Q: What does OFR2 give for RuW3C2N2 (P3m1)?
A: The density of states within about 0.2 eV of the Fermi level is 0.488 states/eV per atom.

Task: estimate the HSE result for rock-salt NpSb.
Answer: density of states within about 0.2 eV of the Fermi level 1.001 states/eV per atom, spin polarisation near the Fermi level 86.61 % and largest spin moment on one atom 3.620 μB
In the lab, NpSb (Fm-3m) shows an ordered moment of 2.5 μB (polycrystal, for Np).

Q: What does optB88-vdW give for HfPdRuGa (#216)?
A: The density of states within about 0.2 eV of the Fermi level is 0.654 states/eV per atom and the mean Fermi velocity is 4.108 10⁵ m/s.

Q: What does DFT-LDA give for Ti2MnIn (P4/mmm)?
A: The density of states within about 0.2 eV of the Fermi level is 0.487 states/eV per atom and the mean Fermi velocity is 2.615 10⁵ m/s.